{"formula": "Zn₂TiGeO₆", "sg": "#146", "xc": "SevenNet-l3i5 (machine-learned potential)", "formation energy [eV per atom]": -1.92}
{"formula": "TiSiO₄", "sg": "#82", "xc": "DFT (PBEsol)", "elastic constant C33 [GPa]": 126.8, "elastic constant C44 [GPa]": 32.73, "Poisson's ratio (Hill average)": 0.385, "longitudinal speed of sound in a polycrystal [km/s]": 8.494, "transverse speed of sound in a polycrystal [km/s]": 3.670, "elastic Debye temperature [K]": 450.2}
{"formula": "NaLiCs₂S₂", "sg": "#12", "xc": "PBEsol+D3(BJ)", "remark": "doubtful: it includes the strain energy of another functional's geometry", "formation energy [eV per atom]": -1.09}
{"formula": "Ba3P6N8O6", "sg": "P-3", "xc": "hybrid DFT (HSE06)", "lattice constant a [Å]": 7.412, "lattice constant c [Å]": 6.359, "density [g/cm³]": 4.424, "mean distance to the nearest neighbour [Å]": 1.724, "mean distance from P to its 4 nearest neighbours [Å]": 1.613, "experimental value": "a = 7.402, c = 6.314 Å (297 K, diffraction)"}